PbHfO3 (P4mm) | PBE | volume 14.7 Å³/atom; vs experiment: PbHfO3 (Pbam): volume = 14.10 Å³/atom (100 K, diffraction)
moganite (silica) (No. 15), +2% strain applied along the [001] axis | PET-OMat-S (machine-learned potential) (remark: doubtful) | volume 13.8 Å³/atom; vs experiment: unstrained SiO2 (C2/c): volume = 12.67 Å³/atom (298 K, diffraction)
InGaSTe (Pm), +0.8% biaxial strain in the (001) plane | MACE-MPA-0 (machine-learned potential) | volume 31.3 Å³/atom
CrHfN5Ti3 (No. 107) | PET-OMat-S (machine-learned potential) | volume 10.0 Å³/atom
AlAs2B (No. 187) | PBE+D3(BJ) | volume 17.8 Å³/atom
ordered Hf0.5Zr0.5S2 (No. 115) | SevenNet-0 (machine-learned potential) | volume 20.6 Å³/atom
Ag5NiSn2 (No. 6) | PBE | volume 18.5 Å³/atom
KLaS4Si (No. 11), -1% strain applied along the [100] axis | PBEsol | volume 25.0 Å³/atom
GeSiCSn (Pmm2), at 16 GPa | PET-MAD-S 1.6 (machine-learned potential) | volume 15.9 Å³/atom
ordered Cd0.5Zn0.5O (No. 26), +0.5% strain applied along the [100] axis | PET-OMat-S (machine-learned potential) | volume 14.6 Å³/atom
PZT 50/50 (No. 99), -2% biaxial strain parallel to (001) | PBE | volume 14.6 Å³/atom
theta-alumina, -1% strain applied along the [001] axis | PET-OMAD-S (machine-learned potential) | volume 9.4 Å³/atom; vs experiment: unstrained Al2O3 (C2/m): volume = 9.37 Å³/atom (diffraction)
YAl3O6 (R3) | SevenNet-0 (machine-learned potential) | volume 9.9 Å³/atom
FeO2Sr (No. 123), (110)-layered antiferromagnetic order | LDA | volume 12.2 Å³/atom; vs experiment: FeO2Sr (P4/mmm): volume = 13.84 Å³/atom (diffraction)
cristobalite-type boron arsenate | PBEsol | volume 11.6 Å³/atom; vs experiment: volume = 11.26 Å³/atom (diffraction)
AgORb (No. 129) | PBEsol | volume 24.9 Å³/atom; vs experiment: AgORb (I-4m2): volume = 24.55 Å³/atom (diffraction)
δ2-molybdenum mononitride | PBE | volume 10.2 Å³/atom; vs experiment: MoN (P63mc): volume = 10.01 Å³/atom (diffraction)
Cu3Au-type NiPt3 | BLYP | volume 15.4 Å³/atom
FePt3 (No. 12) | PBE | volume 14.9 Å³/atom; vs experiment: FePt3 (Pm-3m): volume = 14.42 Å³/atom (diffraction)
hafnium monosilicide (No. 65) | LDA | volume 16.6 Å³/atom; vs experiment: HfSi (Pnma): volume = 16.97 Å³/atom (diffraction)
Bi2O13Pb4Sn2 (No. 44) | optB88-vdW | volume 16.1 Å³/atom
GeNi2Pt2Si3 (No. 99), -1% biaxial strain parallel to (001) | PBE | volume 13.7 Å³/atom
LaMgTl (No. 189) | PET-OMAD-S (machine-learned potential) | volume 27.3 Å³/atom; vs experiment: volume = 28.07 Å³/atom (diffraction)
selenium (No. 12) | PET-MAD-S 1.6 (machine-learned potential) (remark: doubtful: it relaxed to a cell whose proportions differ from the given one's by over 8%) | volume 23.3 Å³/atom; vs experiment: Se (P21/c): volume = 29.25 Å³/atom (150 K, diffraction)